Computed values

Within PET-MAD-S 1.6+D3(BJ) (machine-learned potential), CdSiN2 (space group R3m) is found to have a ΔHf of -0.30 eV/atom.
Within WC, SnS (space group Pnma) is found to have a ΔHf of -0.57 eV/atom. In the lab, it shows a formation enthalpy of -100 kJ/mol (298 K).
Within PET-MAD-S 1.6 (machine-learned potential), an ultrathin sheet of 1T-titanium diselenide (1-layer) (remark: doubtful: it includes the strain energy of another functional's geometry) is found to have a ΔHf of -1.27 eV/atom.
Cd3Zn3Se3TeS2 (space group #8) was studied in PBEsol, where its ΔHf equals -0.58 eV/atom.
BiSbTe3 (space group #160) was studied in r2SCAN+D4 (remark: doubtful: it includes the strain energy of another functional's geometry), where its ΔHf equals -0.19 eV/atom.
Cs2Pb2Cl3IBr2 (space group #25) was studied in LDA, where its ΔHf equals -1.53 eV/atom.
SnGe2N4 (space group #122) was studied in r2SCAN, where its ΔHf equals 0.02 eV/atom.
Within PBEsol, MnP-type nickel monosilicide (space group #62) is found to have a ΔHf of -0.59 eV/atom. Measurements on it find a formation enthalpy of -86.3 kJ/mol, or -0.447 eV/atom.
Within PBE, Sn2S3Te (space group #44) is found to have a ΔHf of -0.27 eV/atom.
Within PBEsol, rock salt lutetium bismuthide (space group #225) is found to have a ΔHf of -0.76 eV/atom.
Within PET-OMat-S (machine-learned potential), InGaScAl3N6 (space group #8) is found to have a ΔHf of -1.04 eV/atom.
Within r2SCAN, CsBiMo2O8 (cesium bismuth molybdate) (space group #164) is found to have a ΔHf of -2.07 eV/atom.
CuSn3O4 (space group #107) was studied in rev-vdW-DF2, where its ΔHf equals -1.20 eV/atom.
Within PBEsol, TaNb4N5 (space group #87) is found to have a ΔHf of -1.22 eV/atom.
LaFeSi (space group #129) was studied in r2SCAN, where its ΔHf equals -0.43 eV/atom.
gamma-germanium nitride was studied in PBEsol, where its ΔHf equals -0.12 eV/atom. When Ge3N4 (phase not stated) is measured, the formation enthalpy is -0.0973 eV/atom (298 K).
Within vdW-DF-cx, a sheet of MoReS4 (space group Cm) (1 layer) (remark: doubtful: it includes the strain energy of another functional's geometry) is found to have a ΔHf of -0.71 eV/atom.
Within PET-MAD-S 1.6 (machine-learned potential), HfTiN2 (space group #123) is found to have a ΔHf of -1.93 eV/atom.
Within PBEsol+D3, monoclinic InGaO3 (space group C2/m) (remark: doubtful: it includes the strain energy of another functional's geometry) is found to have a ΔHf of -1.83 eV/atom.
Within LDA, MoGeSi (space group Pmn21) (remark: doubtful: it includes the strain energy of another functional's geometry) is found to have a ΔHf of -0.35 eV/atom.
Within PBEsol, PbGa2O4 (space group Ama2) is found to have a ΔHf of -1.73 eV/atom.
Ge2PbSiN4O2 (space group #1) was studied in PBEsol (remark: doubtful), where its ΔHf equals -0.57 eV/atom.
IrCu5Al4 (space group #12) was studied in PET-OMat-S (machine-learned potential), where its ΔHf equals -0.23 eV/atom.
Sn2Si3CGe4 (space group #8) was studied in PET-OMat-S (machine-learned potential), where its ΔHf equals 0.25 eV/atom.